DFT results

[PBE] monoclinic Ge3SiO8 (C2/m): hole effective mass mh* harmonically averaged over directions = 1.339 mₑ
[SCAN] Pt4S3Se3Te2 (Pm) (remark: doubtful: it includes the strain energy of another functional's geometry): formation energy = -0.37 eV per atom
[PBE] rhombohedral Ge5Si9 (R3m), +1.5% isotropic strain within the (10-10) plane: V/N = 22.0 Å³ per atom
[PBE0] willemite-II Si3N4 (I-43d), -0.5% biaxial strain in the (001) plane: computed direct gap Eg,dir = 6.486 eV; vs measured: unstrained Si3N4 (c (cubic), Fd-3m): band gap 4.8 eV
[rSCAN] WMoSi4 (Cmmm), -3% biaxial strain in the (100) plane: computed electronic band gap = 0.00 eV
[HSE06] marcasite iron disulfide (Pnnm), -1% isotropic strain within the (001) plane: computed electronic band gap = 2.07 eV
[PET-OMat-S (machine-learned potential)] rhombohedral Ti3VWC5 (R3m): V/N = 10.0 Å³ per atom
[PBEsol] LiInSn2O6 (R3): computed direct gap Eg,dir = 2.049 eV
[GFN1-xTB (tight binding)] monoclinic SnSi7C8 (Cm), under uniaxial strain of -4.5% in the [001] direction: computed direct gap Eg,dir = 2.190 eV
[PBE+D3] tetragonal In2PAs (P-4m2), +2.25% isotropic strain within the (001) plane: strain energy per atom = 5.874 meV/atom, average in-plane stress (tensile positive) = 1.530 GPa
[PBE] monoclinic Ir2PtNiSi4 (Pm), +2.4% [100] uniaxial strain, lateral dimensions fixed: density of electronic states g(E) within roughly 0.2 eV on either side of the Fermi level = 0.272 states/eV per atom, strain energy per atom = 8.846 meV/atom, uniaxial tensile stress (negative in compression) = 8.028 GPa
[PBEsol] rhombohedral SrSn2As2 (R-3m), -1.6% isotropic strain within the (0001) plane: a-axis length = 4.152 Å, lattice parameter c = 26.79 Å, mass density = 5.915 g/cc, average distance from each atom to its closest neighbor = 2.832 Å, minimum first-shell coordination distance d_min of Sn = 2.764 Å, maximum distance from Sn to its first-shell neighbors = 2.764 Å; vs measured: unstrained SrSn2As2 (R-3m): a = 4.204, c = 26.728 Å (quoted from the structure determination of Asbrand et al.)